CsRbPdHgI6 [P4/nmm] by MACE-MPA-0 (machine-learned potential) → formation energy -0.9 eV per atom
indium gallium phosphide (InGaP2) [P3m1], ε_[11-20] = +3%, uniaxial by GW (G0W0 from PBE) → calculated smallest direct gap 1.100 eV; vs lab value: unstrained Ga0.5In0.5P (alloy, F-43m): band gap 1.9 eV (298 K, direct, random alloy (disordered Ga/In))
Ni-Fe compound Ni3Fe [C2/m], +1% equibiaxial strain in (001) by DFT (PBE) → volume 11 Å³ per atom; vs lab value: unstrained Ni3Fe (Pm-3m): volume 11.14 Å³/atom (diffraction)
niobium arsenide (NbAs) [I41md] by DFT (PBE) → elastic constant C44 86.89 GPa, Poisson's ratio (Hill average) 0.269, longitudinal speed of sound in a polycrystal 5.983 km/s, transverse speed of sound in a polycrystal 3.366 km/s, elastic Debye temperature 427.9 K; vs lab value: Debye temperature 450 K (Weyl semimetal phase, single crystal, calorimetric, thermal relaxation calorimetry)
tungsten hafnium oxide (WHf3O8) [P2/m] by revTPSS → density of states within about 0.4 eV of the Fermi level 0.419 states/eV per atom
rocksalt CdS [Fm-3m] by DFT (PBE) → volume 21 Å³ per atom; vs lab value: CdS (F-43m): volume 24.81 Å³/atom (diffraction)
yttrium copper oxide (Y2CuO4) [I4/mmm], under 2 GPa pressure by DFT (PBEsol) (remark: doubtful) → density of states within about 0.2 eV of the Fermi level 0.096 states/eV per atom
palladium arsenide (Pd2As) [Cmc21], (001) in-plane biaxial strain of +1.5%, no out-of-plane cell relaxation by DFT (PBE) → density of states within about 0.4 eV of the Fermi level 0.394 states/eV per atom, energy relative to the unstrained cell 4.732 meV/atom, mean in-plane stress, positive in tension 2.925 GPa
Ca-Ga compound CaGa2 [Fd-3m] by PET-OMat-S (machine-learned potential) (remark: without LO-TO splitting) → highest zone-center phonon 199 cm⁻¹
zincblende ZnO, +1.5% equibiaxial strain in (111) by DFT (PBEsol) → electron effective mass 0.11 electron masses; vs lab value: unstrained ZnO (wurtzite, P63mc): electron mass 0.27 m_e
potassium zinc sulfide (K6ZnS4) [P63mc] by DFT (r2SCAN) (remark: doubtful) → hole mass (harmonic mean over directions) 1.609 m_e
cadmium mercury telluride (CdHgTe2) [P-4m2], ε_[100] = +1%, uniaxial by Stillinger-Weber (force field) → volume 34 Å³ per atom